Computed values

[r2SCAN] PtZn₃(1 0 0) (I4/mmm), thickness t = 5.6 Å (remark: doubtful): density of states within about 0.2 eV of the Fermi level = 0.304 states/eV per atom
[r2SCAN] ZrIn₃(1 0 0) (I4/mmm), thickness t = 4.2 Å: work function = 3.96 eV
[r2SCAN-L] MgGeO₃, film with its surfaces parallel to the (110) planes, thickness of about 8 Å, with substitution of the outermost O by S: electron affinity = 5.07 eV
[HSE06] U2Co2Al (P4/mbm): density of states within about 0.4 eV of the Fermi level = 0.872 states/eV per atom
[HISS+SOC] CdZn₄Se₄Te(112̄0) (R3m), thickness t = 8.2 Å (remark: doubtful: it includes the strain energy of another functional's geometry): surface energy = 0.27 J/m²
[MACE-MPA-0 (machine-learned potential)] Fe₅GaAl₄ (P4/mmm) (remark: without LO-TO splitting): top optical phonon = 296 cm⁻¹
[rev-vdW-DF2] Hf₄S₃Se₃Te₂ (P3m1): density of states within about 0.4 eV of the Fermi level = 0.236 states/eV per atom
[MEAM (force field)] Mn₂Co (I4₁/amd) (remark: not the ground state): bulk modulus = 161 GPa
[r2SCAN] beta-CuCNS (R3m), point defect I_S, substitution level 1/8: net spin moment of the cell = 1 μB, largest spin moment on one atom = 0.396 μB
[WC] Cs₃AgF₄ (Immm): mean electron mass = 0.63 electron masses
[r2SCAN] Cs₂GeBr₅I (I4mm): bulk modulus = 11 GPa
[LDA] delta-WC, point defect Ti_W, substitution level 1/18 (remark: doubtful: it includes the strain energy of another functional's geometry): substitution energy = 0.25 eV
[HSE03] Mg₄IrCu(1 0 1) (P4/mmm), thickness t = 9.1 Å (remark: doubtful: it includes the strain energy of another functional's geometry): surface energy = 1.17 J/m²
[LAK] YSc₂In₃Te₆ (C2/m) (remark: doubtful: it includes the strain energy of another functional's geometry): energy of formation = -0.97 eV per atom
[r2SCAN+rVV10] BaPbVO₄ (Cmcm) (remark: doubtful: it includes the strain energy of another functional's geometry): energy of mixing from Ba2VO4 and Pb2VO4 in the I4/mmm structure = 2.823 meV/atom
[HSE06] CuAl₈(1 0 0) (I4/mmm), thickness t = 8.4 Å: density of states within about 0.2 eV of the Fermi level = 0.257 states/eV per atom
[AM05] K2NaCrH6 (Fm-3m): net moment = 0.30 μB per atom
[LDA] Ca2LaCu4Si4 (Immm), neutral Cu-on-Si antisite (3-fold site), 33-atom cell, from the pure elements (remark: doubtful: it includes the strain energy of another functional's geometry): defect formation energy = 1.34 eV
[PBEsol] NbRuRhAl(1 1 0) (P4mm), thickness t = 4.2 Å: surface energy = 2.26 J/m²
[PBEsol] Cs5H4Br (C2/m), (100) surface, 13.2 Å film: surface energy = 0.17 J/m²
[r2SCAN] NbMoRu6 (P4/mmm), Zr substituting for Nb, 1 in 4: density of states within about 0.4 eV of the Fermi level = 1.033 states/eV per atom
[r2SCAN+D3(BJ)] In3Se4 (R-3m), Sr substituting for In (3-fold site), 1 in 12: lattice constant a = 4.028 Å, lattice constant c = 38.67 Å, mean distance from the doped site to its 3 nearest neighbours = 2.920 Å, change in volume per atom = 2.762 %
[r2SCAN] Y₃RhPd₂Sn₃(101̄0) (P6̄2m), thickness t = 13.0 Å: computed band gap = 0.00 eV
[LDA] In₃Te (Pnma) (remark: doubtful: it includes the strain energy of another functional's geometry): energy of formation = -0.11 eV per atom
[PBEsol] cubic TiS2 (Fd-3m): energy of formation = -1.35 eV per atom [measured: TiS2 (P-3m1): formation enthalpy -426.9 kJ/mol (powder, combustion calorimetry)]
[PET-MAD-S 1.6 (machine-learned potential)] Rb2NbCl6 (Fm-3m), neutral Nb interstitial, 36-atom cell, from the pure elements: defect formation energy = 2.70 eV
[PBEsol] FeIr₂ (P3̄m1), point defect Co_Fe, substitution level 1/9: substitution energy = 0.11 eV
[MGGAC] CrAsTe (P2₁3): largest spin moment on one atom = 3.202 μB
[r2SCAN] KAg₂SbSe₄ (I4̄2m), neutral point defect V_K, 32-atom supercell: mean outward shift of the defect site's first shell of neighbours = -0.129 Å, largest shift of a host atom = 0.150 Å
[rVV10] W₂Se₃Te (Pmm2), point defect Bi_W (site 1 of 4), substitution level 1/8: computed gap between filled and empty levels = 0.000 eV
[PBEsol] Ru₄Al₇Sb (P1), intermediate pair (remark: doubtful: the cells may differ in a second way, such as a distortion that only some of them made, so their differences needn't come from the stated change): interaction energy of the pair (negative for attraction) = -0.564 eV
[r2SCAN+SOC] Ca₅Au₂Sn (Fmmm), neutral point defect V_Sn, 32-site supercell, all Δμ = 0 relative to the elemental phases: defect formation energy = 2.42 eV